GW (G0W0 from PBEsol) run on Mg1 O4 Zn3 (space group #156) finished: calculated band gap = 2.54 eV; vs lab value: Mg0.25Zn0.75O (alloy, wurtzite, P63mc): band gap 3.8 eV (film, 300 K, optical absorption)
GGA-PBE run on Au3 Cu1 Sn4 (space group #164) finished: atomic volume = 22.6 A^3/atom
GGA-PBE run on Ba2 F3 N3 Zr2 (space group #99), biaxial ε∥ = -0.5%, (001) plane finished: atomic volume = 17.5 A^3/atom
GGA-PBEsol run on PtPdSi2 (space group P21/m) finished: heat of formation = -0.69 eV atom⁻¹